Calculated properties

In experiments on unstrained MoN (P63mc), the volume is 10.01 Å³/atom (diffraction). NiAs-type MoN (-1.5% uniaxial strain along [0001]) was studied in DFT-LDA, where its V/N equals 9.6 Å^3/atom.
Within PET-OMAD-S (machine-learned potential), TaVF (Cm) (+3% biaxial strain in the (001) plane) is found to have a V/N of 13.9 Å^3/atom.
CuLaSrO4 (Cmmm, No. 65) was studied in MACE-MPA-0 (machine-learned potential), where its V/N equals 13.5 Å^3/atom.
spinel Ga2MgO4 (Fd-3m, No. 227) was studied in SevenNet-0 (machine-learned potential), where its V/N equals 10.8 Å^3/atom.
Sn3Mg2O5 (I-4m2, No. 119) (at 12 GPa) was studied in DFT (PBE), where its V/N equals 14.3 Å^3/atom.
Within DFT (PBEsol), WSnO5 (Pm, No. 6) is found to have a V/N of 13.6 Å^3/atom.
CuV2O6 (P-1) (+1.5% biaxial strain in the (010) plane) was studied in DFT (PBEsol), where its V/N equals 12.8 Å^3/atom.
In experiments on TiN (Fm-3m), the volume is 9.51 Å³/atom (diffraction). Within revPBE, rock-salt TiN (Fm-3m) is found to have a V/N of 9.8 Å^3/atom.
AlAgCoTi (P4mm, No. 99) (-2.4% biaxial strain in the (001) plane) was studied in WC, where its V/N equals 14.0 Å^3/atom.
Within rigid-ion Morse (force field), TiZrMn2O6 (R3, No. 146) (+0.5% uniaxial strain along [1-100]) is found to have a V/N of 12.0 Å^3/atom.
NiCoFe (Pmm2, No. 25) was studied in DFT (PBE), where its V/N equals 11.2 Å^3/atom.
Within r2SCAN meta-GGA, AlGaNP (P3m1, No. 156) (+1% biaxial strain in the (0001) plane) is found to have a V/N of 15.3 Å^3/atom.
When HfO2 (P21/c) is measured, the volume is 11.53 Å³/atom (diffraction). Within DFT (PBE), rutile HfO2 is found to have a V/N of 12.7 Å^3/atom.
Within PET-OMat-S (machine-learned potential), ordered Ta0.25Nb0.75P (C2, No. 5) (-3% biaxial strain in the (001) plane) is found to have a V/N of 15.3 Å^3/atom.
As measured, InAs (F-43m) has a volume of 27.79 Å³/atom (diffraction). 2H-InAs was studied in PBE+D3(BJ), where its V/N equals 28.4 Å^3/atom.
Measurements on HfSi (Pnma) find a volume of 16.97 Å³/atom (diffraction). Within DFT (PBE), HfSi (Cmmm, No. 65) is found to have a V/N of 17.7 Å^3/atom.
Within MACE-MPA-0 (machine-learned potential), MgZnO2 (R-3m) (-1.2% uniaxial strain along [0001]) is found to have a V/N of 9.8 Å^3/atom.
InLu3S4 (Pm-3m, No. 221) was studied in DFT (PBE), where its V/N equals 20.9 Å^3/atom.
ZrTaC2 (R-3m) was studied in r2SCAN meta-GGA, where its V/N equals 12.0 Å^3/atom.
In the lab, unstrained MnCuO2 (C2/m) shows a volume of 11.38 Å³/atom (diffraction). MnCuO2 (P-1, No. 2) (+2.4% biaxial strain in the (100) plane) was studied in vdW-DF-cx, where its V/N equals 11.4 Å^3/atom.
When AgCl (Fm-3m) is measured, the volume is 21.33 Å³/atom (diffraction). rock-salt AgCl (started as P21/m) was studied in DFT (PBE), where its V/N equals 22.4 Å^3/atom.
SiWO5 (I4mm, No. 107) (at 6 GPa) was studied in DFT (PBE), where its V/N equals 14.5 Å^3/atom.
VMnNaF6 (P4_2nm, No. 102) was studied in r2SCAN meta-GGA, where its V/N equals 12.7 Å^3/atom.
Within r2SCAN meta-GGA, Cu3AsSe3 (R3c, No. 161) is found to have a V/N of 19.3 Å^3/atom.